Computed values

Y2Cu2O5 [C2/m]; GGA-PBEsol; N(E) within ~0.2 eV of EF 0.300 states/eV per atom
CoC4N2H4Cl2 [Cmmm], ultrathin sheet, 2 layers; EV93; largest on-site spin moment 2.565 Bohr magnetons
Sn3GeSi6 [Cm], Ga substituting for Sn (site 1 of 3), 1 in 9; r2SCAN+rVV10 (remark: doubtful: it includes the strain energy of another functional's geometry); ΔE_sub -0.07 eV
Ba2IrNiZn6 [R-3m]; HSE (remark: doubtful: it includes the strain energy of another functional's geometry); formation energy per atom -0.31 eV atom⁻¹
CaCoNiGe2 [I-4m2], Ir_Co defect, 1 in 5; PET-OMat-S (machine-learned potential); ΔE_sub -0.47 eV
MnFe3Co, thin (010)-oriented layer, about 8 Å thick (on the ordered crystal's own axes), with Ni for the outermost Mn; HSE; calculated band gap 0.00 eV
Cs2AlF5 [P4/mmm], Si substituting for Al, 1 in 4; GGA-PBEsol (remark: doubtful); net spin magnetization integrated over the cell 0.111 Bohr magnetons; largest on-site spin moment 0.001 Bohr magnetons
RbMnCl2Br [I4/mcm]; GGA-PBEsol; largest on-site spin moment 4.304 Bohr magnetons
ordered TiS0.5Te1.5 [Pm], Sb_Te defect (site 2 of 3), 1 in 12; r2SCAN+SOC (remark: doubtful: it includes the strain energy of another functional's geometry); ΔE_sub 1.23 eV
(101)-oriented Pd2AgCu3 surface [P4/mmm], 5.7 Å film; r2SCAN+rVV10+SOC; WF 4.59 eV
hexagonal close-packed Ba; GGA-PBEsol; cell volume per atom 57.6 Å³ per atom [expt.: Ba (Im-3m): volume 63.44 Å³/atom (300 K, diffraction)]
(010)-oriented Cs2Se surface [Fdd2], 9.6 Å film; PBEsol+D3(BJ) (remark: doubtful: it includes the strain energy of another functional's geometry); surface energy γ 0.24 J/m2
Fe3PtNi2 [Pmma], (100) surface, 5.5 Å film; MACE-MPA-0 (machine-learned potential); surface energy γ 2.18 J/m2
(11-20)-oriented LaScNi2Si2 surface [P-3m1], 8.2 Å film; r2SCAN+rVV10; surface energy γ 1.84 J/m2
MnS2 [R-3m], ultrathin sheet, 1 layer; r2SCAN+rVV10; VBM depth below vacuum 5.99 eV
(110)-oriented V2Ir3Al surface [P4/mmm], 7.9 Å film; HSE; N(E) within ~0.2 eV of EF 0.653 states/eV per atom
(11-20)-oriented SrCuAs surface [P63/mmc], 4.2 Å film; WC; VBM depth below vacuum 3.20 eV
KScSeS [C2/m]; r²SCAN; bulk modulus B0 49 GPa
Ba4Ru4AsP3 [I4mm]; GGA-PBEsol; calculated band gap 0.00 eV
ZnGa4As4S [R3m], (11-20) surface, 6.0 Å film; HISS+SOC; EA 4.53 eV
(101)-oriented gamma-SrRh2As2 surface, 15.2 Å film; GGA-PBEsol; WF 4.23 eV
Mg2NiGa3, thin (010)-oriented layer, about 8 Å thick (on the ordered crystal's own axes), with Li for the outermost Mg; r²SCAN (remark: doubtful); N(E) within ~0.2 eV of EF 0.344 states/eV per atom
V4AuC2S [P-6m2], (11-20) surface, 7.5 Å film; HSE; WF 4.27 eV
orthorhombic Co2Si; optB86b-vdW; N(E) within ~0.4 eV of EF 0.979 states/eV per atom; spin polarization near EF -3.32 %; largest on-site spin moment 0.285 Bohr magnetons